First-principles data

PBEsol gives W3Mo3PtAg [Pmmm] a formation energy of 0.19 eV per atom. PBE predicts that a two-dimensional structure of SrSbSe2Cl has a computed smallest direct gap of 0.415 eV. PBE+U predicts that orthorhombic MnIO4 [Pnma] has a formation energy of -1.27 eV per atom. PBE0@PBE predicts that γ-P3N5 (ε_biax = -2.4% in the (001) plane) has a computed smallest direct gap of 5.423 eV. PBE predicts that monoclinic Cu2IrAg [C2/m] (remark: doubtful: it includes the strain energy of another functional's geometry) has a formation energy of 0.25 eV per atom. LDA gives tetragonal NaBrF [I4/mmm] (under 1.5 GPa) an electron effective mass of 0.57 electron masses. PET-MAD-S 1.6 (machine-learned potential) predicts that orthorhombic RbRu2Ge2 [Fddd] (ε_biax = -2% in the (100) plane) has a volume of 21.4 Å³ per atom. SCAN predicts that rhombohedral LuScO3 [R3m] (uniaxial strain ε = -1.5% along [0001]) has a computed band gap of 3.51 eV. r2SCAN gives orthorhombic MoMnN [F222] (remark: doubtful) a density of states within about 0.4 eV of the Fermi level of 0.427 states/eV per atom, a spin polarisation near the Fermi level of 21.00 % and a largest spin moment on one atom of 3.126 μB. r2SCAN gives trigonal CdSn2Te3 [P-3m1] a density of 6.555 g/cm³, a mean distance to the nearest neighbour of 3.120 Å, a lattice constant a of 4.461 Å, a lattice constant c of 10.77 Å and a mean distance from the Sn site to its 6 nearest neighbours of 3.173 Å. PET-OMat-S+D3(BJ) (machine-learned potential) predicts that trigonal GeSSe [P3m1] (remark: without LO-TO splitting) has a highest zone-center phonon of 348 cm⁻¹. PBE gives orthorhombic ZrWGeSi3 [Amm2] a volume of 15.5 Å³ per atom. PBE predicts that Ti [P6/mmm] (at 8 GPa) (remark: without LO-TO splitting) has a highest zone-center phonon of 234 cm⁻¹. PBE predicts that CuPt-ordered Ga2AsSb [R3m] (at 1.5 GPa) has a density of states within about 0.2 eV of the Fermi level of 0.024 states/eV per atom. r2SCAN gives monoclinic YLuSi2O7 [C2] a mean distance from the Y site to its 6 nearest neighbours of 2.276 Å. PET-OMat-S (machine-learned potential) predicts that orthorhombic CuGaO2 [Cmc21] (under 10 GPa) has a volume of 11.1 Å³ per atom. In the lab, CuGaO2 (R-3m) at ambient pressure shows a volume of 11.32 Å³/atom (diffraction). mBJ predicts that trigonal InSc2N3 [P3m1] (in the InGa2N3 lattice) (remark: doubtful) has a hole mass (harmonic mean over directions) of 0.825 m_e. PBE gives a two-dimensional structure of HgSnBr6 an ionization energy of 7.07 eV. PBEsol gives tetragonal NbW2Re [P4mm] (remark: without LO-TO splitting) a highest zone-center phonon of 245 cm⁻¹. LDA predicts that orthorhombic GaAlPSb [Pmm2] has a computed smallest direct gap of 0.300 eV. r2SCAN predicts that monoclinic Hg6SeTe5 [Cm] (remark: doubtful: it includes the strain energy of another functional's geometry) has a formation energy of -0.23 eV per atom. PBE predicts that GaSb (remark: doubtful) has a shear modulus (Hill average) of 27.54 GPa, a Young's modulus (Hill average) of 68.54 GPa, an elastic constant C11 of 70.93 GPa, an elastic constant C12 of 31.59 GPa, an elastic constant C44 of 34.50 GPa and a Poisson's ratio (Hill average) of 0.244. Experimentally, it has a shear modulus of 34.2 GPa (isotropic average of measured elastic constants), a Young's modulus of 88 GPa (zincblende, isotropic polycrystal average), a C11 of 88.39 GPa (single crystal, 298 K), a C12 of 40.3 GPa (cubic), a C44 of 43.3 GPa (zincblende, single crystal) and a Poisson's ratio of 0.3 (sphalerite). PBE+U gives trigonal La3Ni5HfO14 [P321] a formation energy of -2.23 eV per atom. PBEsol predicts that tetragonal TaGe2 [I4/mmm] (uniaxial strain ε = +3% along [100]) has a density of states within about 0.2 eV of the Fermi level of 0.268 states/eV per atom, a mean Fermi velocity of 7.976 10⁵ m/s, an energy relative to the unstrained cell of 8.646 meV/atom and a uniaxial stress, positive in tension of 5.478 GPa.